As measured, Ir3Ce (R-3m) has a = 5.295, c = 26.219 Å (rhombohedral PuNi3 type, hexagonal setting, diffraction). Calculations on rhombohedral Ir3Ce (space group R-3m) with PBEsol yield a density of 17.03 g/cm³, a mean distance to the nearest neighbour of 2.732 Å, a lattice constant a of 5.263 Å, a lattice constant c of 26.22 Å and a mean distance from the Ce site to its first shell of neighbours of 3.244 Å.
Calculations on an ultrathin sheet of ordered GaSe0.5S0.5 with r²SCAN (remark: doubtful) yield an ionization energy of 6.34 eV.
With MACE-MPA-0 (machine-learned potential), we obtain for IrNiSi (space group F-43m) a volume of 14.3 Å³ per atom.
Calculations on orthorhombic Sb3GaPAs3 (space group Pmm2) with PBEsol yield a density of 6.114 g/cm³, a mean distance to the nearest neighbour of 2.596 Å, a lattice constant a of 3.981 Å, a lattice constant b of 10.99 Å, a lattice constant c of 4.289 Å and a mean distance from the Sb site to its 4 nearest neighbours of 2.775 Å.
In experiments on WNiO4 (P2/c), the volume is 10.65 Å³/atom (diffraction). With optB88-vdW, we obtain for orthorhombic WNiO4 (space group Cmmm) (alternating spin-up and spin-down (110) planes) a volume of 10.7 Å³ per atom.
Calculations on Ge2Si (space group Imm2) (at 4 GPa) with LDA (remark: doubtful) yield an electron effective mass of 0.25 electron masses.
With LDA, we obtain for trigonal ordered Si0.5Ge0.5 (space group P3m1) a bulk modulus of 86 GPa.
Calculations on hexagonal ordered Pd2Ge0.75Si0.25 (space group P-6m2) (keeping the Ni8Ge3Si lattice) with LDA yield a density of states within about 0.4 eV of the Fermi level of 0.321 states/eV per atom.